According to PET-OMat-S (machine-learned potential), PbPTe<sub>3</sub> (P2<sub>1</sub>/c, #14) has a minimum optical phonon frequency ω<sub>min</sub> at the Γ point (imaginary modes negative) of 20.16 cm-1.
At the RPBE level, Al<sub>3</sub>As<sub>2</sub>Sb (P3m1, #156) shows an elastic modulus C<sub>13</sub> of 26.55 GPa, an elastic modulus C<sub>33</sub> of 118.3 GPa, an elastic modulus C<sub>44</sub> of 31.78 GPa, a polycrystalline Poisson's ratio ν (Hill average) of 0.238, an empirically estimated Vickers hardness of 5.397 GPa and a polycrystalline longitudinal elastic wave velocity v<sub>l</sub> of 5.317 km s⁻¹.
At the PET-OMat-S (machine-learned potential) level, SnWO<sub>5</sub> (Pmn2<sub>1</sub>, #31) (remark: doubtful; without LO-TO splitting) shows a highest phonon wavenumber at q = 0 (without LO–TO splitting) of 929 cm-1.
According to PBEsol, ordered Sc<sub>0.5</sub>In<sub>0.5</sub>N (C2/m, #12) (+1.12% [100]/[010] shear strain) has a mean nearest-neighbour (NN) spacing of 2.250 angstrom, a minimum first-shell distance around Sc of 2.216 angstrom and a d<sub>max</sub> from Sc to its first coordination shell of 2.300 angstrom.
According to LDA, LaFeS<sub>3</sub> (R3m, #160) has a DOS near E<sub>F</sub> (about ±0.4 eV) of 0.669 states/eV per atom and a largest atomic spin magnetic moment of 2.526 μB.
At the PET-OMAD-S (machine-learned potential) level, Zn<sub>2</sub>Pd<sub>3</sub> (Fmmm, #69) shows a heat of formation of -0.52 eV/atom.
According to PBE, AuAg<sub>9</sub>In<sub>2</sub> (Cmmm, #65) has a DOS near E<sub>F</sub> (about ±0.4 eV) of 0.289 states/eV per atom.
According to LAK, LiScF<sub>4</sub> (R-3m, #166) has a theoretical minimum vertical band gap of 6.738 eV.
According to PBE, LuFe<sub>2</sub>O<sub>4</sub> (C2/m, #12) (+1% (001) biaxial strain) has a V/N of 12.3 Å³ per atom. In the lab, unstrained LuFe2O4 (R-3m) shows a volume of 12.34 Å³/atom (diffraction).
According to PBE, Sr2ZrTiO6 (Pmm2) (remark: doubtful) has an electron band mass of 0.96 m_e.
According to PBE, ScAuTi2O6 (I-42m) (remark: doubtful) has a harmonic average of the effective mass of holes over crystal directions of 1.178 m_e.
According to PET-OMAD-S (machine-learned potential), Mo<sub>2</sub>Si<sub>5</sub>C<sub>7</sub> (R3m, #160) has a heat of formation of 0.00 eV/atom.
According to PBE, ordered Cd<sub>0.5</sub>Zn<sub>0.5</sub>O (Pmc2<sub>1</sub>, #26) (+2% [001] uniaxial strain) has a V/N of 14.5 Å³ per atom.
At the PBE level, tapiolite-(Mn) (MnTa<sub>2</sub>O<sub>6</sub>) (at the lattice parameters of MgTa<sub>2</sub>O<sub>6</sub>) (remark: doubtful) shows a harmonic average of the effective mass of holes over crystal directions of 1.586 m_e.
At the MACE-MPA-0 (machine-learned potential) level, Sr<sub>2</sub>ZrLaO<sub>6</sub> (Fm-3m, #225) shows a V/N of 17.1 Å³ per atom.
At the PBEsol level, ordered Sn<sub>0.5</sub>Si<sub>0.5</sub>O<sub>2</sub> (F-43m, #216) (remark: doubtful) shows a harmonic average of the effective mass of holes over crystal directions of 2.551 m_e.
At the PET-MAD-S 1.6+D3(BJ) (machine-learned potential) level, ordered Sn<sub>0.5</sub>Si<sub>0.5</sub>C (R3m, #160) (remark: without LO-TO splitting) shows a highest phonon wavenumber at q = 0 (without LO–TO splitting) of 827 cm-1.
At the PBEsol level, RuPt<sub>2</sub>Ni (P4/mmm, #123) shows a minimum optical phonon frequency ω<sub>min</sub> at the Γ point (imaginary modes negative) of 115.7 cm-1.
According to PBE0, WMoS<sub>2</sub>Se<sub>2</sub> (Pm, #6) has a theoretical VBM–CBM gap of 1.98 eV. As measured, WMoS2Se2 (alloy, P63/mmc) has an optical gap of 1.74 eV (nanostructure, UV-Vis absorbance).
At the PET-OMAD-S (machine-learned potential) level, otavite (CdCO<sub>3</sub>) (R-3c, #167) (+1.5% (10-10) biaxial strain) shows a strain energy of 1.997 meV per atom and a direction-averaged in-plane stress σ<sub>ip</sub> (positive for tension) of 1.866 GPa.
At the PET-MAD-S 1.6 (machine-learned potential) level, Mg2AsBr (R3m, No. 160) shows a minimum optical phonon frequency ω<sub>min</sub> at the Γ point (imaginary modes negative) of 49.29 cm-1.
According to GFN1-xTB (tight binding), ordered Ge<sub>0.75</sub>Si<sub>0.25</sub> (R3m, #160) has a V/N of 23.7 Å³ per atom.
According to PBEsol, Cr3Si (Pm-3n) (-3.6% biaxial strain in the (111) plane, other dimensions held) has a DOS near E<sub>F</sub> (about ±0.2 eV) of 0.649 states/eV per atom.
According to RPBE, a free-standing 2D crystal of VSnSe<sub>3</sub>S (strained +1.6% along both in-plane axes) has a magnetic moment per atom of 0.14 μB/atom.